Calculated properties

## decomposition of surface-bound COOH to surface-bound CO$_{2}$ and hydrogen adatom on Ru(10-11)
rev-vdW-DF2 results
remark: not checked against measurements
ΔE of reaction with adsorbates at infinite separation: -0.32 eV

## L12 TiPd$_{3}$ (Pm-3m)
PBEsol results
cell length a: 3.867 Å
experiment: a = 3.82 Å (diffraction)

## (20-21) twin boundary of WC-structured MoP
r²SCAN results
remark: not checked against measurements
work of separation (W$_{sep}$): 2.87 J/m^2

## CH2 adsorbed on Si-terminated ZrSi2(021) (axes c < a < b)
RPBE//rev-vdW-DF2 results
remark: the same calculation in rev-vdW-DF2 missed its lab check
ΔE$_{form}$ (ref. CH$_{4}$(g) and H$_{2}$(g)): 0.91 eV

## bare (111)-oriented gold surface, ordered monolayer of the thiol C7H8S (R-SH → RS* + ½ H2, R = benzyl), surface density 3.43 molecules per nm², 1 in each cell
BEEF-vdW on rev-vdW-DF2 geometries results
remark: not checked against measurements; without the metal adatoms that real thiolates bind; without the herringbone reconstruction
energy change per molecule on reaction of the gas with the uncoated surface (negative if energy is released): -0.40 eV

## a-SiO$_{2}$ (4.1 Si-CH$_{3}$/nm²), O atom (in a molecule with no bond to the surface; bonded to S; one of 2 alike) of intact adsorbed MeSO3H, coverage = 0.69/nm2
r2SCAN+rVV10 results
remark: one small patch, and a learned potential made the glass
length of the O–S bond: 1.43 Å
height above the topmost non-hydrogen atom of the adsorbate-free surface: -1.1 Å

## the reaction CH3O* → CH3* + O* on Si-terminated C49-TiSi2(021) (axes a < c < b)
optB88-vdW//rev-vdW-DF2 results
remark: the same calculation in rev-vdW-DF2 missed its lab check
intrinsic activation energy of the surface step, from the adsorbed reactant: 1.45 eV

## InP (space group F-43m) doped with Te to 1.2×10²¹ cm⁻³ (6.25% substitution of P), ordered neutral dopants, r2SCAN+rVV10 lattice parameters of the pristine host, spin-orbit coupling neglected
TASK on r2SCAN geometries results
remark: not checked against measurements
ΔE$_{VBM}$ (doped minus undoped, host cores aligned): -0.074 eV
band-unfolding weight of the VBM state: 99 %
atom-projected weight of Te at the valence band edge E$_{V}$: 5.8 %
shift of the conduction band minimum on doping, referenced to the host atomic cores: -0.094 eV
unfolded spectral weight of the conduction band minimum: 90 %
Te-projected weight of the conduction-band edge: 1.1 %

## interstitial N at the (112)[1-10] symmetric tilt grain boundary in C11b MoSi2, solute coverage 4.89 atoms/nm²
r2SCAN + Landauer transport results
remark: this method missed its lab check on pure metals' clean boundaries; the solute changed the boundary's structure; may not be converged; sensitive to the cell, as the crystal has few channels
ΔRA relative to the clean boundary: 78.8 fΩ m²
RA: 93.7 fΩ m²
average electron reflection coefficient: 92.4 %
G/A (Landauer): 0.009864 ×10¹⁵ S/m²

## monoclinic Ga$_{2}$O$_{3}$, Cu substitutional on Ga (Cu$_{\mathrm{Ga}}$), Ga site with 6 O ligands, mean bond length 2.00 Å, net spin moment 2 μB when the charge is 0 and 1 μB when it is -1
r²SCAN results
remark: such values missed their lab check
reorganization energy in charge state 0, from the optimized geometry of charge state -1: 0.83 eV
dimensionless Huang–Rhys coupling constant S for the defect relaxing in charge state 0 from its charge -1 geometry: 16
effective mode energy in charge state 0, one-dimensional 0/-1 configuration coordinate: 42 meV
reorganization energy in charge state -1, from the optimized geometry of charge state 0: 0.88 eV
dimensionless Huang–Rhys coupling constant S for the defect relaxing in charge state -1 from its charge 0 geometry: 18
effective mode energy in charge state -1, one-dimensional 0/-1 configuration coordinate: 40 meV

## Si2N2O (Cmc21), B on Si's site next to a vacancy of O, charge -1
r²SCAN results
remark: such values missed their lab check; the frozen core may make Si's shifts 10 to 20% too large
initial-state Si 2p core-level binding energy shift relative to the pristine crystal for an atom 2.3 Å from the defect center: -2.31 eV
initial-state Si 2p core-level binding energy shift relative to the pristine crystal for an atom 2.9 Å from the defect center: -0.54 eV
initial-state Si 2p core-level binding-energy shift relative to the perfect crystal (single atom 3.1 Å from the defect center, lower value of the 2 inequivalent sites at that distance): -0.55 eV
initial-state Si 2p core-level binding energy shift relative to the pristine crystal, averaged over 2 atoms at 3.1 Å from the defect center (higher value of 2 inequivalent site types at that distance): -0.46 eV
initial-state Si 2p core-level binding energy shift relative to the pristine crystal for an atom 3.2 Å from the defect center: -0.53 eV
initial-state Si 2p core-level binding energy shift relative to the pristine crystal for an atom 3.4 Å from the defect center: -0.55 eV

## p(2×1)-O/Mo(110) (0.5 ML, threefold hollow), C atom (bonded to 2 H and C, and to 2 Mo of the surface) of intact adsorbed C2H4, coverage = 0.89/nm2
RPBE ΔSCF on r2SCAN+rVV10 geometries results
remark: a bond of the surface opens
C 1s core-level binding energy (CLBE, Fermi-level reference, aligned to one measured peak): 283.81 eV

## an isolated pair of neutral Y and Zr atoms, lowest electronic state found, spin-unrestricted
scalar-relativistic LDA results
remark: unlike r2SCAN's
2M_S at R = 1.6 Å: 1
2M_S at R = 2.4 Å: 1

## free-standing (-111) slab of monoclinic (P21/c) HfO$_{2}$ with 5 cation layers, NH$_{3}$ coverage of 3 per 44 Å² on each side
r2SCAN+rVV10 results
remark: not checked against measurements
out-of-plane distance between metal-ion layers 1 and 2, numbered from each free surface and averaged over the two: 3.141 Å
out-of-plane distance between metal-ion layers 2 and 3, numbered from each free surface and averaged over the two: 3.143 Å

## BuSH adsorbed on bare α-MoO3(010), adsorbed without dissociation, 0.77/nm²
r2SCAN+rVV10 results
remark: the gap nearly closes, so it's sensitive to the cell and method
minimum nonbonded S(ads)···O(surf) distance: 3.17 Å

## amorphous In-Ga-Zn oxide (In:Ga:Zn = 1:1:4), O atom (neighbours Ga at 1.87 Å (which has 4 O), Ga at 1.92 Å (4 O), Zn at 2.01 Å (4 O); 2.68 Å from the defect) at an O vacancy (charge +1; the missing O was bonded to 1 In, 1 Ga and 2 Zn; nearest metals Ga at 1.8 Å, Zn at 2.2 Å, In at 2.5 Å, Zn at 2.6 Å and Zn at 3.2 Å)
r²SCAN results
remark: a learned potential made the glass; this form is never the stable one in HSE06
atomic s spin population ρ$_{s}$ in the PAW sphere: 0.013 electrons
p-orbital spin population in the atom's PAW sphere: 0.062 electrons

## Ir(CH$_{3}$C(O)CC(CH$_{3}$)O)(acac) dissociation to Ir(acac) + CH$_{3}$C(O)CC(CH$_{3}$)O (all species adsorbed on Ir(211)), acac: acetylacetonate
harmonic transition-state theory on r2SCAN+rVV10//rev-vdW-DF2 results
remark: the same calculation in rev-vdW-DF2 missed its lab check on barriers
log10 of the rate constant of the forward reaction in s⁻¹ at 200 °C: 3.3
log10 of the rate constant of the forward reaction in s⁻¹ at 300 °C: 4.8
log10 of the rate constant of the forward reaction in s⁻¹ at 400 °C: 5.8
base-10 logarithm of the per-site reverse rate constant in s⁻¹ at 300 °C and unit coverages: 3.3

## β-Si3N4(0001) with 6.0 NH2 and 6.0 NH per nm², etch step (*N)2(*NH)SiCl + H2O(g) → (*N)2SiCl(OH)···*NH2 (H2O adding across the Si-N back bond (to *NH)), 1.50 nm² cell
r2SCAN+rVV10 results
E$_{HOMO}$ − E$_{vac}$ of the slab before reaction: -4.51 eV
lowest unoccupied level of the slab relative to the vacuum level before reaction: -0.60 eV
difference in outward supercell dipole between the transition state and the starting surface (TS minus surface): -0.24 e Å

## wurtzite AlN with B on 12.5% of the cation sites, stress-free, one quasi-random Al42B6N48 cell, uniform polarization reversal through the layered hexagonal structure
r²SCAN results
spontaneous polarization P$_{s}$ (half the switched charge along c): 141.2 μC/cm²

## bare W(110), MoCl5 adsorbed on a full inhibitor layer of diethyl disulfide (bound by Et2S2 → 2 C2H5S*; 2.7 per nm²), 1.48 nm² cell
transition-state theory on optB88-vdW//r2SCAN+rVV10 results
remark: not checked against measurements; the inhibitors move aside, over an unknown barrier; with estimated vibrations
Arrhenius E$_{a}$ for molecular desorption at 400 °C: 3.50 eV
lg(k$_{des}$/s⁻¹), molecular desorption, T = 250 °C: -15.1
lg(k$_{des}$/s⁻¹), molecular desorption, T = 400 °C: -7.6
lg(k$_{des}$/s⁻¹), molecular desorption, T = 550 °C: -2.8

## GaAs (space group F-43m) doped with S to 1.4×10²¹ cm⁻³ (6.25% substitution of As), periodically repeated neutral dopants, lattice constants fixed at the undoped r2SCAN values, no SOC
HSE06 on r2SCAN geometries results
remark: this method missed its lab check
Burstein–Moss shift ΔE$_{BM}$ (undoped host, rigid bands, same electron concentration): 0.907 eV
electron effective mass from the plasma frequency (undoped host, rigid bands, same n): 0.235 m0
unscreened plasma frequency ħω_p (rigid-band model of the undoped host, same electron density): 2.84 eV

## the gas-phase dissociation iPrOH → OiPr + H, parent molecule: isopropanol
CCSD(T)//ωB97X-D3(BJ) results
remark: not checked against measurements
BDE at 0 K: 4.50 eV

## amorphous In-Ga-O with In:Ga = 1:1, In atom (bonded to 6 O; to 5 O without the defect; 3.22 Å from the defect) at an O vacancy holding one H (charge +1; as H on metal; the missing O was bonded to 1 In and 2 Ga; nearest metals Ga at 1.7 Å, In at 2.2 Å, Ga at 2.8 Å, In at 3.4 Å and Ga at 3.6 Å)
r²SCAN results
remark: not checked against measurements; a learned potential made the glass; includes a lasting rearrangement of the glass; without the cell's charged background, about 0.2 eV higher per unit of positive charge; with the core hole its sign may differ
ΔE$_{B}$(In 1s, initial state) with respect to the pristine-film In average: 0.05 eV
ΔE$_{B}$(In 1s, initial state) with respect to the same site in the defect-free cell: -0.38 eV

## H-terminated Si$_{0.5}$Ge$_{0.5}$(100)-(2×1) (one H per dimer atom) after addition of 0.8 HF per nm², recoil ejection of GeH2 from the surface, kick along the outward normal to the group GeH2 as a whole, which has 1 Ge-Si and 1 Ge-Ge bonds to the surface and whose Ge lies 1.38 Å below the highest atom, 1.22 nm² cell at 0 K, one trajectory after a recoil of 5.391 eV
r2SCAN molecular dynamics results
magnetic moment summed over the atomic spheres of the GeH$_{2}$ at 494.8 fs: 0.00 μB

## thermal ALD, film: WSi$_{2}$, starting surface: tetragonal WSi$_{2}$(112), Si-terminated, pulse sequence: W(C$_{6}$H$_{6}$)$_{2}$, SiHCl$_{3}$, H$_{2}$, doses: 10 Pa for 2 s then 100 Pa for 10 s then 100 Pa for 10 s, with 5 s purges
a mean-field microkinetic model on optB88-vdW//rev-vdW-DF2 (worse than guessing on published processes) results
remark: this model missed its lab check; the model has no sink for the precursor's carbon, so any that stays limits growth; some by-products' volatility is assumed; no growth of WSi2, with solid WC favoured; that may be false, as this functional puts deposition too far uphill
net Si GPC at 300 °C: 0.00 atoms/nm²
net W GPC at 300 °C: 0.00 atoms/nm²

## polar orthorhombic (Pca21) ZrO2, clamped to the polar phase's (111) plane at -2% biaxial strain, in its own lowest orientation
LDA results
remark: not checked against measurements
computed energy gap: 3.95 eV

## gas-phase reaction Mn(SiH3)(CO)5 → Mn(SiH3)(CO)4 + CO
a collision-limit estimate on PBE0-D3(BJ) results
remark: not checked against measurements
log10 of the upper-bound first-order rate constant (s⁻¹) in the high-pressure limit at 200 °C: -3.1
log10 of the upper-bound first-order rate constant (s⁻¹) in the high-pressure limit at 300 °C: 0.6
log10 of the upper-bound first-order rate constant (s⁻¹) in the high-pressure limit at 400 °C: 3.2

## CaIr$_{2}$B$_{2}$ (Fddd), relaxed using the r2SCAN functional, a the shortest axis and c the longest
r²SCAN results
ρ₀λ product along a (constant mean free path approximation): 47.6 ×10⁻¹⁶ Ω m²
(ρ₀λ)_b, constant mean free path: 27.4 ×10⁻¹⁶ Ω m²
c-axis ρ₀λ figure of merit in the constant-mean-free-path approximation: 62.1 ×10⁻¹⁶ Ω m²
ρλ product (constant mean free path, from the direction-averaged conductivity): 40.8 ×10⁻¹⁶ Ω m²

## fluorinated bixbyite In$_{2}$O$_{3}$(111) with 3.4 F/nm², ligand transfer F* + SiHCl(CH3)2 → Cl* + SiHF(CH3)2, which hands Cl to a top In atom (originally bonded to 3 O and 3 F), 1.78 nm² supercell
transition-state theory on r2SCAN+rVV10 results
remark: this method missed its lab check on barriers
log10(rate/s⁻¹) per free site, from the gas at 1 Torr and 150 °C: -3.9
log10(rate/s⁻¹) per free site, from the gas at 1 Torr and 250 °C: -3.0
log10(rate/s⁻¹) per free site, from the gas at 1 Torr and 350 °C: -2.4
log10 k (k in s⁻¹) at 150 °C, starting from the adsorbed state: 2.4
log10 k (k in s⁻¹) at 250 °C, starting from the adsorbed state: 4.3
log10 k (k in s⁻¹) at 350 °C, starting from the adsorbed state: 5.5

## H$_{3}$PO$_{4}$-induced splitting of the Si–N bond in a water-solvated silicon nitride cluster (Si(NH$_{2}$)$_{2}$F-NHSiH$_{3}$), extra explicit waters: 2, etchant: 1 M, mechanism: associative
ωB97M-V/SMD//B3LYP-D4 results
remark: this method missed its lab check
electronic energy of the post-reaction complex with respect to the separated reactants: -166.0 kJ mol⁻¹

## vitreous InGaZnO$_{4}$, reaction Zn-O + H2O → Zn-OH + H-O of one molecule with one Zn-O bond, for a single typical 1.89 Å bond, target Zn 4-fold coordinated by O, leaving O attached to 2 Ga and 1 Zn at 114° and 128° to the bond
r2SCAN+rVV10 results
remark: barely checked against measurements; a learned potential made the glass; other bonds change too; probably about 0.2 eV too low, to judge by coupled cluster on molecules; the search is unsure in glasses with a metal; includes the molecule's move from another atom, where it may react more easily; the attacked bond doesn't fully break
reaction barrier measured from the molecule's most stable state beside the bond: 1.25 eV

## gaseous C2F3⁺, triplet, cation of: trifluorovinyl radical
ωB97X-D3(BJ) results
remark: a ground state's spin is unsure
shortest distance between bonded carbon and fluorine atoms: 1.245 Å
r$_{max}$(C–F): 1.257 Å
C–C distance: 1.415 Å